Calculated properties

Calculations on delafossite AgInO2 (space group R-3m) (-3% uniaxial strain along [11-20], other dimensions held) with GGA-PBEsol yield an E_strain of 7.432 meV atom⁻¹ and a stress along the uniaxial loading direction (positive for tension) of -5.570 GPa.
Calculations on LaSe2 (space group Pma2) with B3LYP yield a calculated E_g of 1.20 eV. Measurements on LaSe2 (P21/c) find a band gap of 1.06 eV (film, optical transmission).
Calculations on Zr4InO2Se (space group P-6m2) with GGA-PBEsol yield a formation energy per atom of -1.63 eV per atom.
Calculations on Ta2W2Ag (space group I4/mmm) with GGA-PBEsol yield an elastic stiffness coefficient c33 of 213.0 GPa, an elastic stiffness coefficient c44 of 78.65 GPa, a direction-averaged Drude plasma frequency of 3.899 eV, an unscreened plasma energy in the basal plane of 4.318 eV, a Drude plasma frequency for light polarized along c of 2.882 eV and a bulk resistivity × MFP, directional mean of 11.55 10⁻¹⁶ Ω m².